Computed values

At the DFT-r2SCAN level, a (10-10) slab of DyIr3B2 [P6/mmm, No. 191] (slab: large) shows a C adsorption energy (r2SCAN) of 1.46 eV, an O adsorption energy (r2SCAN) of -1.95 eV and a difference in adsorption energies (C minus O) at the r²SCAN level of 3.406 eV.

According to r²SCAN+rVV10, a (150)-oriented surface of orthorhombic Ba<sub>2</sub>CdSb<sub>2</sub> [Cmc2<sub>1</sub>] has a surface energy σ of 0.7 J m⁻².

According to DFT-r2SCAN, helium in an interstitial position in monoclinic Sc<sub>2</sub>Fe<sub>2</sub>C<sub>3</sub> [C2/m] (remark: in a cell of 28 atoms) has a binding energy of a single interstitial He atom of -1.55 eV and an excess volume of the cell with one added He atom over the pristine cell of 6.6 Å3.

At the DFT-r2SCAN level, TaAl3 [C2/m] shows a V/N of 17 Å³ per atom. Experimentally, TaAl3 (I4/mmm) has a volume of 15.75 Å³/atom (293 K, diffraction).

At the DFT-r2SCAN level, Zr<sub>2</sub>SnC MAX phase shows a ΔE<sub>f</sub> of -0.9 eV/atom.

At the DFT-r2SCAN level, orthorhombic CuHf<sub>6</sub>N<sub>4</sub> [Cmcm] shows a ΔE<sub>f</sub> of -1.5 eV/atom.

According to DFT-r2SCAN, the (113) surface of DyPdIn5 [P4/mmm] has a surface energy σ of 0.8 J m⁻².

At the r²SCAN+U level, trigonal Ca<sub>24</sub>Co<sub>5</sub>RhO<sub>36</sub> [P-3] shows a G of 65 GPa and a Young's modulus of 165 GPa.

At the DFT-r2SCAN level, a (11-1)-oriented surface of monoclinic Cs<sub>3</sub>TiTe<sub>3</sub> [C2/m] shows a ΔE<sub>ads</sub> of undissociated H<sub>2</sub> at the r²SCAN level of -0.07 eV.

At the HSE06 with spin-orbit coupling where it matters, at 300 K level, triclinic Ba<sub>3</sub>Ga<sub>4</sub>O<sub>9</sub> [P-1] shows an electron density-of-states effective mass (HSE06) of 0.39 m_0.

According to r²SCAN+U+rVV10, NiGeTeO6 [P42nm] has a G of 111 GPa and a Young's modulus of 285 GPa.

At the DFT-r2SCAN level, Heusler Zr<sub>2</sub>TiAl shows a largest local moment of 1.61 μ_B, a saturation magnetisation μ_0M_s of 0.36 T, an unsigned degree of spin polarisation at E<sub>F</sub> of 39 % and an energetic preference for ferromagnetism over the lowest-lying alternative ordering of 11 meV per magnetic atom.

At the DFT-HSE06 level, rhombohedral La<sub>6</sub>WO<sub>12</sub> [R-3] shows a V/N of 16 Å³ per atom.

According to r²SCAN+rVV10, orthorhombic AgPtAsS<sub>2</sub> [Cmc2<sub>1</sub>] has a calculated band gap of 0.2 eV.

According to DFT-r2SCAN, a (100)-oriented surface of orthorhombic Sc<sub>5</sub>Hf<sub>5</sub>Ge<sub>6</sub> [Amm2] (remark: on the Sc side of (100), C next to Sc, H to Hf and Sc) has a DFT-r2SCAN energy of side-by-side CH<sub>4</sub> dissociation products of -1.10 eV.

According to DFT-r2SCAN, monoclinic CaWO<sub>4</sub> [C2/c] has an elongation of the Wulff shape of 1.468, a flatness of the equilibrium crystal shape of 1.16, a dominant facet family's share of the equilibrium crystal shape (ECS) area of 31 %, a Wulff-shape surface energy Σγ_hkl A<sub>hkl</sub>/ΣA_hkl of 0.51 J m⁻², a 5 nm particle formation energy of -2.761 eV/atom and a Wadell sphericity of the Wulff polyhedron of 0.87.

At the DFT-PBEsol level, a neutral scandium-site vacancy in CsCl-type ScPd (Sc-rich chemical potentials) shows an energy of formation of 2.3 eV.

At the DFT-r2SCAN level, tetragonal ordered BeSn<sub>0.5</sub>Ge<sub>0.5</sub>As<sub>2</sub> [I-4] shows a calculated smallest direct gap of 1.23 eV.

According to rev-vdW-DF2, cubic CO<sub>2</sub> [Pa-3] has a density of 1.66 g/cm^3 and an E<sub>hull</sub> (compound itself excluded from the hull) of -1089 meV/atom. When it is measured, the density is 1.56 g/cm³ (cubic, 194 K).

According to r²SCAN+rVV10, cubic MgHg<sub>12</sub> [Im-3] has an incompressibility of 37 GPa.

According to DFT-r2SCAN, rhombohedral TiZn<sub>4</sub> [R-3m] has a density of 7.00 g/cm^3, a cohesive energy (E<sub>coh</sub>) of 2.18 eV/atom and a density of states at the Fermi level of 0.463 per eV per atom.

At the DFT-HSE06 level, orthorhombic Zn<sub>3</sub>MoN<sub>4</sub> [Pmm2] shows a net magnetization of 0.0 μ_B/atom.

At the DFT-r2SCAN level, tetragonal Mn<sub>5</sub>Ga<sub>2</sub>Si [I4/mmm] shows a ΔE<sub>f</sub> of -0.2 eV/atom.

According to r²SCAN0, triclinic Ca<sub>16</sub>FeSi<sub>7</sub>O<sub>32</sub> [P1] has a density of 3.41 g/cm^3 and an E<sub>hull</sub> (compound itself excluded from the hull) of 35 meV/atom.